hexagonal Be2Hf (#191); r²SCAN (remark: without LO-TO splitting); highest optical phonon frequency at Γ: 633 cm-1
tetragonal CoCu3Al2 (#99); MACE-MPA-0 (machine-learned potential) (remark: without LO-TO splitting); highest optical phonon frequency at Γ: 286 cm-1
trigonal PbMg7S6Se2 (#156); PET-MAD-S 1.6 (machine-learned potential) (remark: without LO-TO splitting); highest optical phonon frequency at Γ: 387 cm-1
orthorhombic Mn5V3 (#65); MACE-MPA-0 (machine-learned potential) (remark: without LO-TO splitting); highest optical phonon frequency at Γ: 269 cm-1
orthorhombic KNbS3 (#38); GGA-PBEsol (remark: without LO-TO splitting); highest optical phonon frequency at Γ: 420 cm-1
hexagonal In2TeSe (#187); r²SCAN+D3(BJ) (remark: without LO-TO splitting); highest optical phonon frequency at Γ: 216 cm-1
Sc2AsSb (P63/mmc); MACE-MPA-0 (machine-learned potential) (remark: without LO-TO splitting); highest optical phonon frequency at Γ: 260 cm-1
rhombohedral SrNiH6 (#166); GGA-PBEsol (remark: without LO-TO splitting); highest optical phonon frequency at Γ: 1984 cm-1
hexagonal FeGa2Al6 (#189); GGA-PBEsol (remark: without LO-TO splitting); highest optical phonon frequency at Γ: 324 cm-1
ZnTa4In5 (P4/mmm); MACE-MPA-0 (machine-learned potential) (remark: without LO-TO splitting); highest optical phonon frequency at Γ: 145 cm-1
rorisite (CaFCl) (#129), -1.2% biaxial strain parallel to (001); GGA-PBEsol (remark: without LO-TO splitting); highest optical phonon frequency at Γ: 346 cm-1
Cd3HgS2Se2 (R3m); Stillinger-Weber (force field) (remark: without LO-TO splitting); highest optical phonon frequency at Γ: 357 cm-1
gray As (R-3m), -1.2% biaxial strain in the (0001) plane; r²SCAN+D3(BJ) (remark: without LO-TO splitting); highest optical phonon frequency at Γ: 264 cm-1 [measured: unstrained As (A7, R-3m): highest zone-centre phonon = 257 cm⁻¹ (A1g mode, approximate, Raman spectroscopy)]
Na2ScSbSe4 (P2/m); PET-OMat-S (machine-learned potential) (remark: without LO-TO splitting); highest optical phonon frequency at Γ: 242 cm-1
triclinic C6H10N22O4 (#2); r²SCAN+D3(BJ) (remark: without LO-TO splitting); highest optical phonon frequency at Γ: 3589 cm-1 [measured: highest zone-centre phonon = 3417 cm⁻¹ (infrared)]
Ta5Cr3 (P4/mmm); PET-OMat-S (machine-learned potential) (remark: without LO-TO splitting); highest optical phonon frequency at Γ: 269 cm-1
cubic ZnTiF6 (#225); GGA-PBEsol (remark: without LO-TO splitting); highest optical phonon frequency at Γ: 673 cm-1
hexagonal TaCu5 (#189); EAM (force field) (remark: without LO-TO splitting); highest optical phonon frequency at Γ: 270 cm-1
trigonal PtAg2CuAl4 (#156); PET-OMat-S (machine-learned potential) (remark: without LO-TO splitting); highest optical phonon frequency at Γ: 332 cm-1
monoclinic La2OsRu2Ni (#12); MACE-MPA-0 (machine-learned potential) (remark: without LO-TO splitting); highest optical phonon frequency at Γ: 214 cm-1
Hf2TaMoS8 (P3m1); rVV10 (remark: without LO-TO splitting); highest optical phonon frequency at Γ: 343 cm-1
orthorhombic MgCdGe2O4 (#25); rev-vdW-DF2 (remark: without LO-TO splitting); highest optical phonon frequency at Γ: 647 cm-1
tetragonal Zr5Ru4Co (#123); SevenNet-l3i5 (machine-learned potential) (remark: without LO-TO splitting); highest optical phonon frequency at Γ: 240 cm-1
trigonal RbLiGeF6 (#149); GGA-PBEsol (remark: without LO-TO splitting); highest optical phonon frequency at Γ: 584 cm-1